Crystal, Symmetry, System, Functional, V/N [Å³/atom], expt.
Sc₅SiTe₄, I4/m, -, r2SCAN+rVV10, 24, -
Ge₅Te₆, R-3m, -, HSE06, 28, -
Sc₅Ni₂, C2/c, -, r²SCAN, 20, -
Bi₃SbTe₆, R3m, -, HSE06, 36, -
FeSb₃O₇, C222₁, -, r²SCAN, 13, -
Ba₆ZrO₈, I4/mmm, -, r²SCAN, 20, -
NaCl-type zirconium monoarsenide, -, -, r²SCAN, 20, ZrAs (P63/mmc): volume 20.16 Å³/atom (diffraction)
AgMgGaTe₃, Cm, -, r2SCAN+rVV10, 31, -
Zr6Rh7Al16, Fm-3m, -, r²SCAN, 16, -
Mg4CdSe5, Cmc21, -, r²SCAN, 27, -
wolframite-type scandium niobate, P2/c, -, r2SCANh, 12, -
BiSc₆Te₅, C2/m, -, r2SCAN+rVV10, 25, -
SrZn₂O₃, Immm, -, r2SCAN0, 12, -
Hf₃CS₃, P2₁/m, -, r²SCAN, 18, -
Hg₈Se₇S, F-43m, -, HSE06, 29, -
Sr2Zn7, Cmcm, -, r²SCAN, 20, -
Ti₃GeO₈, P-43m, -, r²SCAN, 9, -
GaAl₇P₈, F-43m, -, r2SCAN+rVV10, 20, -
TmTaC₂, R-3m, -, r²SCAN, 13, -
Nd2MgSb4, P-4m2, -, r2SCAN+rVV10, 29, -
Ba₂CuO₂I, P2₁/m, -, r2SCAN+U+rVV10, 28, volume 28.10 Å³/atom (diffraction)
Ca₃Ag₄, R-3, -, PBEsol, 23, -
CuCd2GaTe4, I-42m, -, HSE06+D3, 30, -
RbLiCdTe₂, I-4m2, -, r2SCAN+rVV10, 32, -
YPt₂Al₂, I4/mmm, -, r²SCAN, 18, -
CuAu-I-type MnPd, -, -, r²SCAN, 15, volume 14.84 Å³/atom (diffraction)
CsTlSiSe3, C2/m, -, r2SCAN+rVV10, 33, -
Sc2W2C3, C2/m, -, r²SCAN, 13, -
BaLa₂O₂, I4/mmm, nonmagnetic calculation, r²SCAN, 35, -
gamma-dicalcium silicate, -, -, HSE06, 14, volume 14.02 Å³/atom (diffraction)
lanthanum pentaphosphide (LaP₅), P2₁/m, -, r²SCAN, 22, -
LaNi2Ge2, I4/mmm, -, r²SCAN, 17, -